Simulation summary

At the hybrid DFT (HSE06) level, PtBaK₂O₄ (#119) (remark: doubtful: a missing or small moment may come from starting with too little spin, or none) shows a calculated lowest direct band-gap energy E_dir of 0.980 eV.
According to DFT (r2SCAN), Y4BiSb3 (Cmmm) has a density of electronic states g(E) within roughly 0.2 eV on either side of the Fermi level of 0.111 states/eV per atom.
According to rMS-RPBEl, CrZn (P4/nmm) (spins up-down-up-down) (remark: doubtful: it includes the strain energy of another functional's geometry) has a magnetic energy difference ΔE vs. the FM-start calculation of -0.001 meV per Cr atom.
At the RPA@r²SCAN level, CrLiSe₂ (#164) (remark: doubtful: it includes the strain energy of another functional's geometry) shows an enthalpy of formation of -1.06 eV atom⁻¹.
According to DFT (r2SCAN), Hg₃MgS₂Se₂ (#42) has an enthalpy of formation of -0.54 eV atom⁻¹.
At the hybrid DFT (HSE06) level, AuAg₂K₃As₂ (#12) ((001) biaxial strain, ε = +1.2%) shows a calculated E_gap of 1.62 eV.
According to DFT (PBEsol), Sn₅STe₄ (#160) ((112̄0) biaxial strain, ε = +3%) has an ε_zz (z normal to the (112̄0) plane) of -1.738 %.
At the optB88-vdW level, Pt₃Nb (#221) shows a density of electronic states g(E) within roughly 0.2 eV on either side of the Fermi level of 1.396 states/eV per atom, a mean Fermi speed of 2.449 10⁵ m/s, a G_VRH of 78.24 GPa, a Young's modulus (Voigt–Reuss–Hill average) of 212.7 GPa, a C11 of 342.4 GPa and a C12 of 206.2 GPa.
At the SevenNet-0 (machine-learned potential) level, Tl2Li2SeTe (P4mm) shows a bulk modulus K of 28 GPa.
According to rVV10, C₂₀H₁₆Br₄FeS₈Se₈ (#2) ((010) biaxial strain, ε = -2.4%) (remark: doubtful: the cell isn't fully relaxed) has a density of electronic states g(E) within roughly 0.4 eV on either side of the Fermi level of 0.122 states/eV per atom, a spin polarization around the Fermi energy of -42.04 %, a maximum local spin moment of 3.585 μB, a strain-induced change in total energy of 1.534 meV per atom and a mean in-plane normal stress in the tension-positive convention of -0.674 GPa.
According to PBEsol+D3, C14H8S2 (P21/c) (remark: doubtful: it includes the strain energy of another functional's geometry) has an enthalpy of formation of 0.04 eV atom⁻¹.
Experimentally, As2O3 (P21/c) has a volume of 15.30 Å³/atom (diffraction). At the rev-vdW-DF2 level, As₂O₃ (#160) (remark: doubtful: it relaxed to a cell whose proportions differ from the given one's by over 8%) shows a volume per atom of 17.9 A^3/atom.
According to hybrid DFT (HSE06), Al4SiGeS10 (P1) has a CBM effective mass of 0.92 m_e.
According to DFT (r2SCAN), Sn₇Au₂Ca (#139) has a lattice parameter a of 4.702 angstrom, a cell parameter along the c axis of 23.74 angstrom, a density of 8.005 g cm⁻³, a mean distance to the closest neighbouring atom of 2.998 angstrom, a min. Sn–1NN distance of 2.896 angstrom and a longest Sn–neighbour distance in the first coordination sphere of 3.419 angstrom.
According to DFT (r2SCAN), AuPdSb₂ (#164) has a lattice parameter a of 4.286 angstrom, a cell parameter along the c axis of 5.582 angstrom, a density of 10.23 g cm⁻³, a mean distance to the closest neighbouring atom of 2.775 angstrom, a min. Sb–1NN distance of 2.769 angstrom and a longest Sb–neighbour distance in the first coordination sphere of 2.918 angstrom.
According to HISS, Co₂MnCrZr₂ (#63) (remark: doubtful: it relaxed to a cell whose proportions differ from the given one's by over 8%) has a density of electronic states g(E) within roughly 0.4 eV on either side of the Fermi level of 0.488 states/eV per atom, a spin polarization around the Fermi energy of -1.40 % and a maximum local spin moment of 4.252 μB.
According to WC, Na2BrI (R-3m) (P2/m order with 50% unlike pairs) (remark: doubtful: it includes the strain energy of another functional's geometry) has an energy relative to the R3̄m ordering of 0.005 meV per atom.
At the DFT (PBEsol) level, TlInBr₆ (#148) shows a C33 of 44.61 GPa, a C44 of 15.15 GPa, a Poisson's ratio (Voigt–Reuss–Hill average) of 0.281, a v_L (polycrystal) of 2.588 km/s, an isotropic aggregate V_S of 1.429 km/s and an elastic Debye temperature θ_D of 152.9 K.
At the EAM (force field) level, Co₈WTiTa₂ (#115) (at a pressure of 8 GPa) shows a volume per atom of 12.5 A^3/atom.
According to r²SCAN+rVV10, IrRuGa₂ (#225) (remark: doubtful) has a mean Fermi speed of 8.747 10⁵ m/s.
At the rSCAN level, Co₃RhSc₄ (#123) shows a density of electronic states g(E) within roughly 0.2 eV on either side of the Fermi level of 0.425 states/eV per atom.
At the DFT (r2SCAN) level, SbAl₃N₄ (#8) shows a calculated lowest direct band-gap energy E_dir of 1.975 eV.
According to MACE-MPA-0 (machine-learned potential), Rb2NiCl5 (I4mm) (remark: without LO-TO splitting) has a highest-frequency Γ mode without LO–TO splitting of 322 cm^-1.
At the DFT (PBEsol) level, Ni₂Cr₃ (#123) (remark: doubtful) shows a density of electronic states g(E) within roughly 0.2 eV on either side of the Fermi level of 1.244 states/eV per atom, a spin polarization around the Fermi energy of -11.10 %, a maximum local spin moment of 2.123 μB, an E_MAE (easy axis > 0) of 0.017 meV per atom, a MAE density (easy axis if positive) of 0.243 MJ/m³ and a local orbital moment on the most magnetic species of -0.003 μB.